{"compound": "rutile TiO2 with 1 Ti replaced by Al and 1 O by F in a supercell of 8 formula units", "system": "lowest-energy arrangement considered, 0% biaxial epitaxial strain, (110) film, space group Cm, ideal rutile axes ordered a ≤ b, single-domain state at 0 K with strain held fixed", "method": "PBEsol", "remark": "the same calculation in r2SCAN+rVV10 missed its lab check; the field probably drives it into or near another form; the cell is polar, so this may be a frozen ferroelectric's response; r2SCAN+rVV10 missed a lab check of how strain shifts anatase's soft mode; undoped rutile TiO2 comes out much too soft", "induced out-of-plane polarisation at a field of 1 MV/cm, in the softer sense [μC/cm2]": 19.51, "energy-storage density W at 1 MV/cm normal to the film in the softer sense [J/cm³]": 9.58}
{"compound": "a-HfO2 with a surface OH coverage of 6.7 per nm²", "system": "full inhibitor layer of isopropanol (bound by iPrOH + OH* → C3H7O* + H2O), 1.19 nm² slab cell, inhibitor loading 5.0 molecules/nm²", "method": "ωB97M-V//r²SCAN+rVV10", "remark": "r2SCAN+rVV10 missed its lab check on layers' densities and losses; one patch of a glass that a learned potential made; the full layer is unfavourable at 200 °C and 100 Pa", "total reaction energy of the layer divided by its number of molecules [eV]": -0.11, "adsorption reaction energy of the weakest-bound molecule in the layer (negative = exothermic) [eV]": 0.08}
{"compound": "the reaction Ru(CH3CH)* → Ru* + CH3CH* on Ru(10-11)", "method": "harmonic transition-state theory on rev-vdW-DF2", "remark": "this method missed its lab check on barriers; an earlier saddle may be higher", "200 °C forward rate constant, log10(k/s⁻¹)": 10.3, "300 °C forward rate constant, log10(k/s⁻¹)": 10.7, "400 °C forward rate constant, log10(k/s⁻¹)": 11.1, "log10 of the site-normalized backward rate constant in s⁻¹ at unit coverages, 300 °C": 8.1}
{"compound": "zircon (ZrSiO4)", "system": "Zr-site vacancy, charge -3, spin 1/2, about Cs symmetry, nucleus: Si with 4 O at 1.60 to 1.69 Å, 1.69 Å from the atom with the most spin", "method": "PBEsol on HSE06 geometries", "remark": "this charge is never the stable one; the state is in doubt", "net spin within the atom's Voronoi cell [electrons]": -0.005}
{"compound": "amorphous SiO2 with 4.1 OH per nm²", "system": "reaction O-[C5H13O2Si]* + HfCp(NMe2)3 → O-Hf(C5H5)(NMe2)2* + [C5H13O2Si]NMe2 (HfCp(NMe2)3 = (cyclopentadienyl)tris(dimethylamido)hafnium) at a full inhibitor layer of trimethoxy(propyl)silane (bound by Si(nPr)(OMe)3 + H* → SiC5H13O2* + CH4O; 2.8 per nm²), 1.45 nm² cell, gas at 10 Pa", "method": "transition-state theory on r²SCAN+rVV10", "remark": "not checked against measurements; from a constrained structure, not a true saddle; one patch of a glass that a learned potential made; the final products' energy is unknown; the slab has a lower form; with estimated vibrations", "log10 of the net rate per site in s⁻¹ at 150 °C, for this reaction in the absence of competing ones": -48.7, "log10 of the net rate per site in s⁻¹ at 250 °C, for this reaction in the absence of competing ones": -40.4, "log10 of the net rate per site in s⁻¹ at 350 °C, for this reaction in the absence of competing ones": -34.7}
{"compound": "a-InGaZnO4 (cooling rate 3 K/ps)", "system": "Zn atom (bonded to 4 O; 3.04 Å from the defect) at interstitial H (charge -1; as H on metal; nearest metals In at 1.8 Å, Ga at 2.7 Å, Zn at 2.9 Å, Ga at 2.9 Å and In at 2.9 Å)", "method": "r2SCAN", "remark": "not checked against measurements; a learned potential made the glass; usually not the lowest form at this charge; includes a lasting rearrangement of the glass; without the cell's charged background, about 0.2 eV higher per unit of positive charge; with the core hole its sign may differ", "initial-state chemical shift of the Zn 1s binding energy from its mean in the defect-free film [eV]": -0.31, "initial-state contribution to the Zn 1s binding energy shift, referenced to the same atom with no defect present [eV]": -0.21}
{"compound": "stepped Si(001)-2x1:H surface, SB steps, no rebonding at the edge", "system": "reaction H* + H* → H2(g) (recombinative desorption) at two neighbouring atoms of a step's edge (Si-H and Si-H), 4.73 nm² surface cell", "method": "rev-vdW-DF2//r²SCAN+rVV10", "remark": "not checked against measurements; its electronic state is in doubt", "ΔE_rxn (adsorbed products, before desorption) [eV]": 2.20, "energy cost of desorbing the gaseous product from the surface [eV]": 0.06}
{"compound": "silicon oxycarbide (amorphous, 9 at% C, 0 at% H, model formula Si42C10O64)", "system": "reaction Si-O + H2O → Si-OH + H-O of one molecule with one Si-O bond, transition structure for scission of a representative 1.61 Å bond in a 129° Si–O–Si bridge, target Si bound to 4 O, departing O to 2 Si", "method": "r²SCAN+rVV10", "remark": "the glass is a bond-switching model; the attacked bond doesn't fully break", "imaginary wavenumber ν̃‡ with the spectator glass atoms fixed [1/cm]": 785, "distance of the departing oxygen atom from the attacked silicon atom [Å]": 1.87, "Si···O separation of the attacked centre and the guest molecule's O [Å]": 1.80, "internuclear distance r from the transferred H to the O of the attacking molecule [Å]": 1.23, "distance d(O–H) between the leaving and transferred atoms [Å]": 1.18}
{"compound": "niobium (Nb)", "space_group": "Im-3m, no. 229", "system": "N at a vacancy trap site, equilibrated vacancies, P_NH3 = P_H2 = 1 bar, provided no compound phase forms", "method": "r²SCAN+rVV10 on rescaled r²SCAN geometries", "remark": "not checked against measurements; beyond the dilute limit, so only a formal value", "log₁₀ c_eq (dissolved N atoms per host atom, T = 400 °C)": 0.1, "log₁₀ c_eq (dissolved N atoms per host atom, T = 800 °C)": 1.3}
{"compound": "4H-SiC(11-20), otherwise H-terminated", "system": "reaction N2(g) → N2* (addition to dangling bonds; one N atom bonds to each site) at two top atoms that surface each other across a trough (bare Si and bare C), 1.07 nm² surface cell", "method": "rev-vdW-DF2//r²SCAN+rVV10", "remark": "not checked against measurements", "reaction energy from separated reactants to product [eV]": -0.57}
{"compound": "SiH3SiHSiH3 on the Si-terminated C49-TiSi2(021) surface (a < c < b)", "method": "r²SCAN+rVV10//rev-vdW-DF2", "remark": "the same calculation in rev-vdW-DF2 missed its lab check", "ΔE_form (ref. SiH4(g) and H2(g)) [eV]": -1.24}
{"compound": "the gas-phase reaction MoO2Br2 + SiF(OH)(OSiH3)2 → MoO2(OSiF(OSiH3)2)Br + HBr", "system": "second reactant: a molecular model of a silanol beside a fluoride; surface modeled: silica", "method": "ωB97X-D3(BJ)", "activation entropy at 298 K and 1 bar relative to the separated reactants on the singlet surface [J/(mol K)]": -225.0, "vibrational zero-point component of Δ‡H on the singlet PES referenced to the separated reactants [kJ/mol]": -6.8}
{"compound": "ethylenediamine-promoted Si–O bond hydrolysis of the SiO2 cluster model Si(OSiH3)2(OH)-OSiH3 in water", "system": "associative attack at 1 molar etchant, with 3 more water molecules included explicitly", "method": "ωB97M-V/SMD//B3LYP-D4", "remark": "this method missed its lab check", "reactant complex (RC) electronic energy relative to infinitely separated reactants [kJ/mol]": -71.6, "electronic energy of TS1 (Si–O bond formation and H transfer) relative to the separated reactants [kJ/mol]": -24.2, "electronic energy of INT1 (adduct) relative to the isolated reactants [kJ/mol]": -39.7, "electronic energy of the hydrogen-transfer transition state (TS2) referenced to the infinitely separated reactants [kJ/mol]": -37.9, "electronic energy of the second intermediate (adduct) relative to the isolated reactants [kJ/mol]": -68.3, "ΔE(TS3, Si–O cleavage) relative to isolated reactants [kJ/mol]": -34.1}
{"compound": "amorphous Si3N4 with 4.3 NH2 and 4.3 NH per nm²", "system": "surface N atom (bonded to 2 H and 2 Si; donating an H bond to Br; 1.0 Å below the adsorbate-free surface's top heavy atom) beside reacted HBr (split into Br (with no bond to the surface) and H (on N)), coverage 0.86 per nm²", "method": "r²SCAN on r²SCAN+rVV10 geometries", "remark": "one small patch, and a learned potential made the glass; the surface is metastable, as it has a lower form; other products may be lower", "Bader atomic charge q(N) in the electronic ground state [e]": -1.77, "net Bader charge of the core-ionized nitrogen atom, core-hole charge included [e]": -1.58}
{"compound": "gas-phase dissociative electron attachment e⁻ + AlMe(iPr) → AlMe + iPr⁻", "method": "CCSD(T)//ωB97X-D3(BJ)", "remark": "not checked against measurements", "thermochemical onset at 0 K [eV]": 1.63}
{"compound": "exchange reaction AlF3(g) + SiCl4(g) → AlClF2(g) + SiCl3F(g)", "method": "CCSD(T)//ωB97X-D3(BJ)", "remark": "not checked against measurements", "Δ‡H at 298 K (singlet PES, referenced to separated reactants) [kJ/mol]": 13.6}
{"compound": "exchange reaction TiCl4(g) + Si2H6(g) → TiHCl3(g) + SiH3SiH2Cl(g)", "method": "ωB97M-V//ωB97X-D3(BJ)", "remark": "not checked against measurements", "Δ‡H at 298 K (singlet PES, referenced to separated reactants) [kJ/mol]": 119.3}
{"compound": "free-standing (001) slab of nonpolar orthorhombic (Pbcn) ZrO2 with 6 cation layers", "system": "2 adsorbed H2O per face per 28 Å² surface unit cell, indices based on a 5.0 × 5.6 × 5.2 Å unit cell", "method": "r²SCAN on r²SCAN+rVV10 geometries", "remark": "the same calculation in r2SCAN+rVV10 missed its lab check; the Pbcn crystal isn't quite a minimum; it may have no barrier to the lower form; rough, as the bare film leaves this phase; only metastable", "ΔE per adsorbed H2O with respect to the clean film (negative when adsorption is favored) [eV]": -1.570}
{"compound": "ruthenium aluminide (RuAl)", "space_group": "Pm-3m, no. 221", "system": "isolated 2.95 nm thick (110) slab, slab of 14 atomic layers, ordered N adlayer (7.9 atoms/nm²) on the top surface, 300 K, transport along [1-10]", "method": "r2SCAN", "remark": "not checked against measurements; magnetic here, unlike the bulk, perhaps spuriously; functionals differ widely on its moments", "G_ball/W (ΔE_F = -0.2 eV) [G₀/nm]": 33.4, "G_ball/W (ΔE_F = -0.1 eV) [G₀/nm]": 31.7, "G_ball/W (ΔE_F = +0.1 eV) [G₀/nm]": 27.6, "G_ball/W (ΔE_F = +0.2 eV) [G₀/nm]": 24.1}
{"compound": "reaction Si(CH3)(N(CH3)2)* → SiN(CH3)2* + CH3* on Mo(110)", "method": "harmonic transition-state theory on RPBE//rev-vdW-DF2", "200 °C forward rate constant, log10(k/s⁻¹)": 5.2, "300 °C forward rate constant, log10(k/s⁻¹)": 6.6, "400 °C forward rate constant, log10(k/s⁻¹)": 7.7, "log10 of the site-normalized backward rate constant in s⁻¹ at unit coverages, 300 °C": 1.7}
{"compound": "In-doped wurtzite GaN with In on 25% of cation sites", "system": "fully relaxed, single Ga36In12N48 SQS", "method": "HSE06", "remark": "not checked against measurements", "stiffened longitudinal acoustic velocity along c [km/s]": 7.43}
{"compound": "P in place of one Si atom 2.5 Å below the Ni/Si-terminated NiSi(111) surface", "system": "axes b < a < c", "method": "rev-vdW-DF2", "height of the phosphorus atom over the uppermost atoms of the pristine surface [Å]": -2.50, "shift of P from its lattice site [Å]": 0.04, "distance between P and the closest Ni atom [Å]": 2.18, "Bader charge of the phosphorus atom [e]": -0.21, "largest shift in a host atom's position [Å]": 0.10}
{"compound": "WSi2 (C11b), (114)[1-10] symmetric tilt GB, C on Si site", "system": "one solute per 0.82 nm² of boundary area", "method": "r2SCAN", "remark": "not checked against measurements", "change in Griffith work of interfacial separation per solute atom (Rice-Wang, negative if embrittling), solute at the energetically preferred site on either fracture surface [eV]": -0.61, "work of separation with solute minus that without, per area (solute at the most stable site of either fracture surface) [J/m²]": -0.12, "E(solute at its most stable site on either fracture surface) − E(solute substituted in bulk WSi2) [eV]": -3.14}
{"compound": "AlN(10-10), with one OH on each top Al and one H on each top N, after adsorbing 4.3 HCl per nm²", "system": "removal of one surface atom as NH3(g), 0.93 nm² surface cell", "method": "HSE06//r²SCAN+rVV10", "remark": "not checked against measurements; a rebuilt layer, which a real surface needn't reach; an upper bound; the starting surface has a lower form", "minimum removal energy over the sites sampled, any ligands coming from the surface [eV]": 2.10}
{"compound": "the reaction Sc(acac)3* → Sc(CH3C(O)CHC(CH2)O)(acac)2* + H* on Al/Sc-terminated Al3Sc(111)", "system": "acac: acetylacetonate", "method": "r²SCAN+rVV10//rev-vdW-DF2", "remark": "the same calculation in rev-vdW-DF2 missed its lab check", "intrinsic activation energy of the surface step, from the adsorbed reactant [eV]": 0.69, "saddle-point energy with respect to the gaseous reactant [eV]": -2.42}
{"compound": "the reaction TiH(NH)F* → TiHF* + NH* on N/Ti-terminated TiN(100)", "method": "harmonic transition-state theory on RPBE//rev-vdW-DF2", "remark": "the saddle has no imaginary mode on a rigid slab", "200 °C forward rate constant, log10(k/s⁻¹)": -11.6, "300 °C forward rate constant, log10(k/s⁻¹)": -7.2, "400 °C forward rate constant, log10(k/s⁻¹)": -4.2, "log10 of the site-normalized backward rate constant in s⁻¹ at unit coverages, 300 °C": 9.9}
{"compound": "gaseous Y(Me-amd)3", "system": "Me-amd: N,N'-dimethylacetamidinato", "method": "PBE0-D3(BJ)", "molecular dipole moment [D]": 0.02, "energy of the highest occupied molecular orbital [eV]": -5.34, "calculated HOMO–LUMO gap [eV]": 5.02, "ZPE [kJ/mol]": 1027.3, "S⦵(298 K) [J/(mol K)]": 767, "harmonic vibrational frequency of the most intense IR band [1/cm]": 1602}
{"compound": "clean W(110)", "system": "HfCl4 adsorbed on a full inhibitor layer of tris(dimethylamino)(methyl)silane (bound by SiMe(NMe2)3 → SiC5H15N2* + C2H6N*; 1.3 per nm²), 1.48 nm² supercell", "method": "r²SCAN+rVV10", "remark": "not checked against measurements", "adsorption energy for molecular (undissociated) adsorption, negative if favorable [eV]": -0.48}
{"compound": "nickel monoaluminide (NiAl)", "space_group": "Pm-3m, no. 221", "system": "(401) surface, Al-terminated (100) vicinal, no reconstruction, lowest-energy step termination at mid-range μ in PBEsol, lowest CN = 8 (Al), Al step excess of −0.5 atoms per period over bulk and terrace contributions", "method": "r²SCAN+rVV10 on rescaled PBEsol geometries", "remark": "not checked against measurements", "WF [eV]": 4.2, "measured": "NiAl (Pm-3m): work function 4.8 eV (single crystal, (110) face)"}
{"compound": "Σ75 (7-51)[11-2] symmetric tilt grain boundary in rock-salt MgO", "method": "PBEsol", "remark": "not checked against measurements", "W_sep (work of separation) [J/m²]": 1.81}
{"compound": "amorphous mixed oxide of indium, gallium and zinc in the atomic proportions 3:1:1", "system": "nearest metal to an H on metal at an O vacancy holding one H (charge -1; with two electrons trapped on metals)", "method": "HSE06 ΔSCF on r²SCAN geometries", "remark": "not checked against measurements; a learned potential made the glass; without the cell's charged background, about 0.2 eV higher per unit of positive charge; most sites may ionize in a larger cell; most sites are probably less stable than at charge +1", "average Zn 2p chemical shift at 5 zinc sites from the mean zinc binding energy in the defect-free film [eV]": 0.04, "lowest shift in Zn 2p core-electron binding energy (ΔCEBE) among 5 zinc sites, measured from the zinc mean in the defect-free film [eV]": -0.35, "ΔBE(Zn 2p) relative to the Zn mean in the defect-free film (max of 5 Zn sites) [eV]": 0.90}
{"compound": "cobalt (Co)", "space_group": "P6_3/mmc, no. 194", "system": "isolated 2.97 nm thick (0001) slab, 15 monolayers, 300 K, transport along [11-20]", "method": "RPBE on rescaled PBEsol geometries", "remark": "not checked against measurements", "ballistic conductance per unit width [G₀/nm]": 42.3, "ballistic conductance per unit area [×10¹⁵ S/m²]": 1.08, "per-area ballistic conductance ratio (G/A)/(G/A)_bulk": 1.01, "ratio of electrical conductivity to that of the bulk for a common constant relaxation time": 1.02, "majority-spin fraction of the ballistic conductance [%]": 46}